Simulation summary

- Ni3Au4 (I4/mmm, no. 139), spins alternating (110) planes: r2SCAN electronic DOS in a window of about ±0.4 eV centered on the Fermi energy 1.173 states/eV per atom, maximum spin magnetic moment on a single atom 0.000 μ_B
- ZrRuCoGe (F-43m, no. 216): PBEsol electronic DOS in a window of about ±0.4 eV centered on the Fermi energy 0.550 states/eV per atom, spin polarization near E_F 43.92 %, maximum spin magnetic moment on a single atom 0.818 μ_B
- VAu4 (C2/m), +2% biaxial strain in the (100) plane: PBEsol electronic DOS in a window of about ±0.4 eV centered on the Fermi energy 0.774 states/eV per atom, maximum spin magnetic moment on a single atom 2.064 μ_B, E_strained − E_unstrained 6.542 meV/atom, mean biaxial stress (tension positive) 2.998 GPa; vs experimental value: unstrained VAu4 (I4/m): ordered moment = 1 μB (for V, pulsed-field magnetization)
- AgCrTeF2 (P4/mmm, no. 123), spins parallel: SCAN+rVV10 electronic DOS in a window of about ±0.4 eV centered on the Fermi energy 0.195 states/eV per atom, spin polarization near E_F 51.81 %, maximum spin magnetic moment on a single atom 3.298 μ_B
- MnCo5Al6 (Cmmm, no. 65): optPBE-vdW electronic DOS in a window of about ±0.4 eV centered on the Fermi energy 0.568 states/eV per atom, spin polarization near E_F -38.24 %, maximum spin magnetic moment on a single atom 1.229 μ_B
- TaNb2SiC4 (P3m1, no. 156), P3m1 order with 10% unlike pairs: HSE06 electronic DOS in a window of about ±0.4 eV centered on the Fermi energy 0.340 states/eV per atom
- ZrCoGe (Pnma, no. 62), +2% uniaxial strain along [010]: HISS electronic DOS in a window of about ±0.4 eV centered on the Fermi energy 0.449 states/eV per atom
- ordered NbMo0.5W0.5S5 (P-4m2, no. 115): SCAN (remark: doubtful) electronic DOS in a window of about ±0.4 eV centered on the Fermi energy 0.368 states/eV per atom
- Ag6PO5Br (F-43m): SG4 electronic DOS in a window of about ±0.4 eV centered on the Fermi energy 0.443 states/eV per atom
- Ir4CuNi3 (Pmm2): BLYP electronic DOS in a window of about ±0.4 eV centered on the Fermi energy 1.299 states/eV per atom
- pyrochlore lead metastannate: HSE06 electronic DOS in a window of about ±0.4 eV centered on the Fermi energy 0.405 states/eV per atom
- Ni8Bi2P (Immm, no. 71): MS-PBEl electronic DOS in a window of about ±0.4 eV centered on the Fermi energy 0.841 states/eV per atom
- La2Zn17 (R-3m): HSE12s electronic DOS in a window of about ±0.4 eV centered on the Fermi energy 0.220 states/eV per atom
- Mn3STe2 (P3m1, no. 156): PBEsol electronic DOS in a window of about ±0.4 eV centered on the Fermi energy 0.802 states/eV per atom, spin polarization near E_F -66.59 %, maximum spin magnetic moment on a single atom 4.323 μ_B
- chromium heminitride (Cr2N) (Pbcn, no. 60): HSE06 electronic DOS in a window of about ±0.4 eV centered on the Fermi energy 0.660 states/eV per atom
- Zr8Co3Cu (C222, no. 21), -1% biaxial strain in the (010) plane: vdW-DF2 electronic DOS in a window of about ±0.4 eV centered on the Fermi energy 1.361 states/eV per atom, E_strained − E_unstrained 1.011 meV/atom, mean biaxial stress (tension positive) -0.757 GPa
- RhSn2 (Cmce, no. 64), +2% uniaxial strain along [100]: HSE06 (remark: doubtful: the average over energy may be far from the value at the Fermi level itself, and can even change the other way) electronic DOS in a window of about ±0.4 eV centered on the Fermi energy 0.288 states/eV per atom
- Sr2PdPt5Al4 (Cmmm, no. 65): HSEsol (remark: doubtful) electronic DOS in a window of about ±0.4 eV centered on the Fermi energy 0.198 states/eV per atom
- HfPd6Ag (Cmmm, no. 65), P4/mmm order: PBEsol (remark: doubtful: it relaxed to a cell whose proportions differ from the given one's by over 8%) electronic DOS in a window of about ±0.4 eV centered on the Fermi energy 0.818 states/eV per atom
- Mn5B2 (C2/c, no. 15), +3% uniaxial strain along [010]: PBEsol electronic DOS in a window of about ±0.4 eV centered on the Fermi energy 1.080 states/eV per atom, spin polarization near E_F 8.61 %, maximum spin magnetic moment on a single atom 1.104 μ_B, E_strained − E_unstrained 6.633 meV/atom, σ (uniaxial, tension positive) 7.790 GPa
- BaAg2 (Imma, no. 74), on the lattice of BaZn2: r²SCAN+rVV10 electronic DOS in a window of about ±0.4 eV centered on the Fermi energy 0.442 states/eV per atom
- ordered Sn0.375Si0.625C (P3m1, no. 156): OFR2 electronic DOS in a window of about ±0.4 eV centered on the Fermi energy 0.193 states/eV per atom
- Ga2CrTeO8 (Cmmm, no. 65): PBEsol (remark: doubtful: the cell isn't fully relaxed) electronic DOS in a window of about ±0.4 eV centered on the Fermi energy 0.214 states/eV per atom, spin polarization near E_F 58.20 %, maximum spin magnetic moment on a single atom 1.705 μ_B
- SnSi2 (Pmna, no. 53), +3% uniaxial strain along [010], other dimensions held: PBEsol electronic DOS in a window of about ±0.4 eV centered on the Fermi energy 0.186 states/eV per atom, E_strained − E_unstrained 7.487 meV/atom, σ (uniaxial, tension positive) 3.085 GPa